Task: estimate the mBJ result for Na2Zn2O3 (P2_1/c) (-3.6% biaxial strain in the (100) plane, other dimensions held).
Answer: electron effective mass m* 0.44 m0

Task: estimate the LDA result for a freestanding sheet of VReS4.
Answer: CBM depth below vacuum 4.79 eV

Q: What does PBE+D3(BJ) give for hcp Ag (P63/mmc) (-2.4% biaxial strain in the (0001) plane) (remark: doubtful)?
A: The strain-induced change in total energy is 13.78 meV atom⁻¹.

Task: estimate the PBEsol result for TaGe2 (P6222) (+2.25% biaxial strain in the (0001) plane, other dimensions held).
Answer: DOS within ~0.2 eV of EF 0.372 states/eV per atom, strain-induced change in total energy 17.97 meV atom⁻¹ and mean in-plane stress σ∥ (positive = tensile) 7.761 GPa

Task: estimate the optB88-vdW result for a freestanding sheet of AlPSe2Te2 (on the lattice of AlVSe2Te2).
Answer: workfunction 5.25 eV

Q: What does LDA give for Al4Te2SeS (Pm) (+0.5% biaxial strain in the (100) plane)?
A: The directional harmonic mean hole mass ⟨1/mh*⟩⁻¹ is 1.439 m0.

In experiments on CdSnO3 (perovskite), the band gap is 3.0 eV.
Task: estimate the r²SCAN result for CdSnO3 (Cm).
Answer: computed band gap 0.54 eV

When CuI (P63mc) is measured, the volume is 28.51 Å³/atom (diffraction).
Task: estimate the AM05 result for wurtzite CuI.
Answer: average volume per atom 27.4 Å³ per atom

Q: What does rigid-ion Morse (force field) give for cubic CaTiO3 (Pm-3m) (at 1.5 GPa) (remark: without LO-TO splitting)?
A: The highest Γ-point phonon frequency is 762 cm-1.

Q: What does LDA give for YAg4In (F-43m)?
A: The ρ_calc is 9.384 g/cm³, the average nearest-neighbor distance is 2.864 angstrom, the a-axis length is 7.661 angstrom and the average distance from the Ag site to its 6 nearest neighbors is 2.709 angstrom.

Q: What does PBE give for a sheet of WMoSe3Te?
A: The computed band gap is 1.36 eV.

Q: What does PET-OMat-S (machine-learned potential) give for Sc5In2N7 (I4/mmm)?
A: The average volume per atom is 12.0 Å³ per atom.

Task: estimate the revPBE+D3(BJ) result for hcp La (P6_3/mmc).
Answer: lowest Γ-point phonon frequency excluding acoustic modes (imaginary reported as negative) 23.14 cm-1

Task: estimate the optB86b-vdW result for Pb2BiNbO6 (Amm2) (-3% biaxial strain in the (010) plane, other dimensions held).
Answer: electron effective mass m* 0.54 m0

Q: What does PBE+D3 give for thortveitite-type In2Ge2O7 (C2/m) (-2.4% uniaxial strain along [001])?
A: The directional harmonic mean hole mass ⟨1/mh*⟩⁻¹ is 1.228 m0.

Task: estimate the PET-OMat-S (machine-learned potential) result for MgZn2Se3 (Imm2) (+4.5% uniaxial strain along [001]).
Answer: average volume per atom 25.0 Å³ per atom

Q: What does PBE give for CoNi3Cu2Sn2 (Pm) (+2.4% biaxial strain in the (010) plane)?
A: The total magnetic moment per atom is 0.10 μB per atom.

Q: What does PW91 give for CoPt3Si4 (Pm)?
A: The DOS within ~0.2 eV of EF is 0.282 states/eV per atom.

Task: estimate the PBE result for PtCo3SiS2 (R-3m) (at 5 GPa).
Answer: DOS within ~0.2 eV of EF 0.773 states/eV per atom, spin polarization near EF 11.52 % and largest single-site spin moment (m_max) 0.669 Bohr magnetons

Q: What does PBE+D3(BJ) give for ZnSiN2 (P-6m2)?
A: The DOS within ~0.2 eV of EF is 0.274 states/eV per atom and the average band velocity magnitude at EF is 5.097 10⁵ m/s.

Task: estimate the SevenNet-0 (machine-learned potential) result for BaZrO2F2 (R3m) (remark: without LO-TO splitting).
Answer: highest Γ-point phonon frequency 687 cm-1

Q: What does GW (G0W0 from PBE) give for SnSiO4 (Cmmm) (-1.5% biaxial strain in the (001) plane)?
A: The computed band gap is 4.49 eV.

Task: estimate the r²SCAN result for Ge2SeTe (P4/mmm) (at 1 GPa).
Answer: lowest Γ-point phonon frequency excluding acoustic modes (imaginary reported as negative) -122.3 cm-1

Task: estimate the PBEsol result for CuIn3 (R-3m).
Answer: average volume per atom 21.5 Å³ per atom